DFT results

## orthorhombic Nb₅TaN₆ (space group Pmm2, #25), neutral N vacancy (V_N) (site 2 of 4), simulation box of 24 atoms
GGA-PBE results
computed occupied-unoccupied gap: 0.000 eV

## hexagonal boron nitride (space group P-6m2, #187)
GGA-PBEsol results
computed largest energy gap near the Fermi level: 4.215 eV
computed occupied-unoccupied gap: 4.215 eV
expt.: optical gap 6.04 eV (deep-UV cryogenic micro-photoluminescence of the exciton)

## rhombohedral ZnCu (space group R-3m, #166), (11-20) facet, film thickness 6.6 Å
GGA-PBE results
remark: doubtful: it includes the strain energy of another functional's geometry
surface energy γ: 1.2 J m⁻²

## Pt2Mo-type VNi2 (space group Immm), (110) surface, 4.1 Å film
GGA-PBEsol results
mean nearest-neighbor separation: 2.324 Å
vertical distance between the film's topmost and bottommost nuclei: 1.963 Å
shortest nearest-neighbor distance: 2.324 Å